DFT results

Calculations on NaLi2NiGe3 in Cmcm with r2SCAN+rVV10, from the Fermi surface yield a mean free-carrier plasma frequency ω_pl of 2.99 eV.
Calculations on Y3Pd2Si3 in Cmcm with DFT-r2SCAN yield a transport spin polarisation P_t (negative for minority spin) of 0.0 %, a lowest plasma frequency ω_p along any direction of 1.57 eV, a ħω_p (largest principal component) of 3.04 eV, a resistivity–MFP product of 32.6 10⁻¹⁶ Ω m², a product of bulk resistivity and mean free path along the most favourable axis of 25.1 10⁻¹⁶ Ω m² and a ρλ along the worst axis of 77.2 10⁻¹⁶ Ω m².
With DFT-r2SCAN, we obtain for KSrBi2O6 in I-42m a minimum plasma frequency over polarization directions of 3.40 eV, a solar absorptance α_s (flat surface) of 63 %, a plasmonic quality factor −ε_1/ε_2 at 633 nm of 0.00, an optical reflectance for 633 nm light of 10 %, a visible light transmission (VLT) at 10 nm film thickness of 79 % and a reflectivity difference ΔR between polarisations at λ = 633 nm of 3 points.
With r2SCAN+rVV10, we obtain for disodium triselenide (Na2Se3) in Cmc21 a net spin moment of 0.00 μB per atom.
Calculations on Tc2Os7C in P-6m2 with DFT-r2SCAN yield a 58.4 nm reflectivity calculated with time-dependent DFT of 41.9 %, a 30.4 nm reflectivity calculated with time-dependent DFT of 1.16 %, a TD-DFT optical penetration depth δ_p at λ = 58.4 nm of 3.6 nm and a TD-DFT optical penetration depth δ_p at λ = 30.4 nm of 20.0 nm.
With DFT-PBEsol, we obtain for Li2V8Au3H7 in I-4m2 (remark: the magnetic order is undecided) a net spin moment of 0.00 μB per atom.
Calculations on Ca8CoCu7Sn8 in P3m1 with DFT-r2SCAN yield an atomic volume of 22.2 Å³/atom.
Calculations on LiCdSb in F-43m with DFT-r2SCAN yield a net spin moment of 0.00 μB per atom.
With DFT-HSE06, we obtain for wurtzite boron monophosphide in P63mc (remark: without LO-TO splitting) a highest optical phonon frequency at Γ of 839 cm^-1. In experiments on BP (zinc blende, F-43m), the highest zone-centre phonon is 794 cm⁻¹ (300 K, Raman scattering).
With r2SCAN+rVV10, we obtain for 2H-molybdenum(IV) selenide a frequency of the lowest-lying optical mode of 18 cm^-1 and a max. Gamma-point phonon frequency (incl. LO/TO splitting) of 356 cm^-1.
Calculations on LaLuHg2 in Fm-3m with DFT-PBE yield a formation energy per atom of -0.46 eV/atom.
With DFT-r2SCAN, we obtain for Sr2Th2Cu4Si in P-3m1 a calculated E_g of 0.00 eV.
Calculations on BaLaAu2Sb2 in P-6m2 with DFT-PBEsol yield a density of 9.00 g/cm³ and a DOS(E_F) of 0.37 per eV per atom.
Calculations on marcasite-type ruthenium diarsenide with DFT-HSE06 yield a calculated E_g of 0.95 eV. Experimentally, it has a band gap of 0.69 eV (powder, temperature-dependent resistivity).
With r2SCAN+rVV10, we obtain for TlLaS2 in R-3m a wavenumber of the lowest optical phonon at the Γ point of 45 cm^-1, a max. Gamma-point phonon frequency (incl. LO/TO splitting) of 277 cm^-1, a lowest polar phonon frequency of 45 cm^-1 and a static birefringence Δn(0) of 0.69.
Calculations on SrLuCuTe3 in Cmcm with r2SCAN+rVV10 with independent particles and HSE06's gap yield an independent-particle electronic dielectric constant of 8.20, a polarization-dependent absorption edge shift of 0.86 eV, a theoretical maximum solar cell efficiency for a film 500 nm thick of 16.2 % and an optical absorption coefficient α at 589 nm of 1.53 per μm.